When Zn$_2$MgSi$_2$GeP$_6$ in Cm, No. 8 is calculated with SevenNet-l3i5 (machine-learned potential), the VRH shear modulus G is 21.28 GPa, the Hill Young's modulus E$_H$ is 56.96 GPa, the highest Gamma-point phonon wavenumber of the calculated cell is 444.7 cm^-1, the mixing enthalpy with respect to P31m Mg$_3$Si$_2$GeP$_6$ and P31m Zn$_3$Si$_2$GeP$_6$ is -1.310 meV per atom, the ν$_{VRH}$ is 0.339 and the polycrystalline longitudinal sound velocity is 5.283 km s⁻¹. When Ga$_5$InAs$_6$ in P31m, No. 157 is calculated with SevenNet-l3i5 (machine-learned potential), the VRH shear modulus G is 27.72 GPa, the Hill Young's modulus E$_H$ is 71.04 GPa, the single-crystal elastic constant C11 is 93.39 GPa, the single-crystal elastic constant C12 is 37.22 GPa, the single-crystal elastic constant C13 is 31.03 GPa and the single-crystal elastic constant C33 is 101.5 GPa. When Ni$_2$FeMn in Pmmm, No. 47 is calculated with MEAM (force field) (remark: not the ground state), the VRH shear modulus G is 69.27 GPa and the Hill Young's modulus E$_H$ is 183.4 GPa. When WGeSi in I4mm, No. 107 is calculated with PET-OMAD-S (machine-learned potential), the VRH shear modulus G is 153.0 GPa, the Hill Young's modulus E$_H$ is 365.6 GPa, the single-crystal elastic constant C11 is 363.6 GPa, the single-crystal elastic constant C12 is 118.8 GPa, the single-crystal elastic constant C13 is 96.57 GPa and the single-crystal elastic constant C33 is 451.6 GPa. When GaAlY$_2$Sc$_4$N$_8$ in Fmmm, No. 69 is calculated with PET-OMAD-S (machine-learned potential), the VRH shear modulus G is 123.2 GPa, the Hill Young's modulus E$_H$ is 304.5 GPa, the highest Gamma-point phonon wavenumber of the calculated cell is 632.7 cm^-1, the mixing enthalpy with respect to Pmmm Sc$_2$YGaN$_4$ and Pmmm Sc$_2$YAlN$_4$ is -1.053 meV per atom, the ν$_{VRH}$ is 0.236 and the polycrystalline longitudinal sound velocity is 8.324 km s⁻¹. When OsCoSb4 in P2/m is calculated with LDA, the VRH shear modulus G is 87.55 GPa and the Hill Young's modulus E$_H$ is 215.5 GPa. When ZrSn2PtSe8 in P2/m is calculated with PET-MAD-S 1.6+D3(BJ) (machine-learned potential), the VRH shear modulus G is 17.16 GPa, the Hill Young's modulus E$_H$ is 44.04 GPa and the ν$_{VRH}$ is 0.283. When In4AlPAs4 in R3m is calculated with PBE, the VRH shear modulus G is 28.37 GPa, the Hill Young's modulus E$_H$ is 72.29 GPa, the single-crystal elastic constant C11 is 96.22 GPa, the single-crystal elastic constant C12 is 34.71 GPa, the single-crystal elastic constant C13 is 28.50 GPa and the single-crystal elastic constant C33 is 104.4 GPa. We ran SevenNet-0 (machine-learned potential) on Ti$_3$Hf$_4$N$_7$ in R-3m, No. 166 and found that its VRH shear modulus G is 108.0 GPa, its Hill Young's modulus E$_H$ is 286.9 GPa, its single-crystal elastic constant C11 is 414.9 GPa, its single-crystal elastic constant C12 is 202.9 GPa, its single-crystal elastic constant C13 is 227.0 GPa and its single-crystal elastic constant C33 is 363.6 GPa. We ran PBEsol+D3(BJ) on B1 NaBr and found that its VRH shear modulus G is 14.85 GPa, its Hill Young's modulus E$_H$ is 37.66 GPa, its single-crystal elastic constant C11 is 63.39 GPa, its single-crystal elastic constant C12 is 8.88 GPa, its single-crystal elastic constant C44 is 9.65 GPa and its ν$_{VRH}$ is 0.268. When it is measured, the shear modulus is 11.6 GPa, the Young's modulus is 28 GPa (cubic, polycrystal, 293 K), the C11 is 38.7 GPa (rock-salt, single crystal, 293 K), the C12 is 9.86 GPa (NaCl type, single crystal, 4.2 K), the C44 is 9.98 GPa (300 K) and the Poisson's ratio is 0.254 (rock salt, 300 K, Hill average of single-crystal elastic constants, ultrasonic pulse). When AlIn3PAs2Sb in Amm2 is calculated with PET-OMat-S (machine-learned potential), the VRH shear modulus G is 16.18 GPa, the Hill Young's modulus E$_H$ is 44.22 GPa, the highest Gamma-point phonon wavenumber of the calculated cell is 246.8 cm^-1, the mixing enthalpy with respect to Cmmm In$_4$PAs$_2$Sb and Cmmm Al$_4$PAs$_2$Sb is 11.69 meV per atom, the ν$_{VRH}$ is 0.367 and the polycrystalline longitudinal sound velocity is 3.579 km s⁻¹. We ran SevenNet-0 (machine-learned potential) on AlGa$_4$P$_4$N in Cm, No. 8 and found that its VRH shear modulus G is 29.44 GPa, its Hill Young's modulus E$_H$ is 77.77 GPa, its highest Gamma-point phonon wavenumber of the calculated cell is 394.5 cm^-1 and its mixing enthalpy with respect to Imm2 Ga$_4$AlP$_5$ and Imm2 Ga$_4$AlN$_5$ is 162.1 meV per atom. We ran PET-MAD-S 1.6 (machine-learned potential) on PdPtGeSi in Pmn21 and found that its VRH shear modulus G is 58.20 GPa, its Hill Young's modulus E$_H$ is 154.1 GPa, its highest Gamma-point phonon wavenumber of the calculated cell is 375.6 cm^-1 and its mixing enthalpy with respect to Pmn21 Pd$_2$GeSi and Pmn21 Pt$_2$GeSi is -27.84 meV per atom. We ran PET-MAD-S 1.6 (machine-learned potential) on GeBiTe2 in P2/m and found that its VRH shear modulus G is 17.12 GPa, its Hill Young's modulus E$_H$ is 46.00 GPa, its ν$_{VRH}$ is 0.343, its polycrystalline longitudinal sound velocity is 3.145 km s⁻¹, its shear sound speed (polycrystalline) is 1.537 km s⁻¹ and its Debye temperature Θ$_D$ from the average sound velocity is 164.1 K. We ran GFN1-xTB (tight binding) on Ga$_2$AlIn$_3$P$_3$As$_3$ in P31m, No. 157 and found that its VRH shear modulus G is 25.61 GPa, its Hill Young's modulus E$_H$ is 67.84 GPa, its highest Gamma-point phonon wavenumber of the calculated cell is 380.4 cm^-1, its mixing enthalpy with respect to P3m1 InGaPAs and P3m1 InAlPAs is -14.81 meV per atom, its ν$_{VRH}$ is 0.324 and its Vickers hardness predicted by an empirical model is 3.867 GPa. When HgCdSSe in P3m1, No. 156 is calculated with PBE (remark: doubtful), the VRH shear modulus G is 14.24 GPa, the Hill Young's modulus E$_H$ is 38.79 GPa, the single-crystal elastic constant C11 is 66.81 GPa, the single-crystal elastic constant C12 is 41.07 GPa, the single-crystal elastic constant C13 is 32.48 GPa and the single-crystal elastic constant C33 is 77.82 GPa.